DFT results

Task: estimate the a Pourbaix diagram (r2SCAN+rVV10, with tabulated energies of ions and oxides) result for Ca2Mn3O8 in R-3m.
Answer: peak proportion of atoms other than oxygen and hydrogen passing into solution or the gas phase in the 0.6 to 1.5 V window at pH 14 100 %, volume of O-bearing solid corrosion products normalised to the parent volume where the parent is least stable in the 0.6 to 1.5 V window at pH 14 0.0 and maximum aqueous decomposition free energy ΔG_pbx between 0.6 and 1.5 V at pH 14 0.16 eV/atom

Task: estimate the a Pourbaix diagram (r2SCAN+rVV10, with tabulated energies of ions and oxides) result for Tl2NiMn2O6 in #148.
Answer: peak proportion of atoms other than oxygen and hydrogen passing into solution or the gas phase in the 0.6 to 1.5 V window at pH 14 80 %, volume of O-bearing solid corrosion products normalised to the parent volume where the parent is least stable in the 0.6 to 1.5 V window at pH 14 0.4 and maximum aqueous decomposition free energy ΔG_pbx between 0.6 and 1.5 V at pH 14 0.40 eV/atom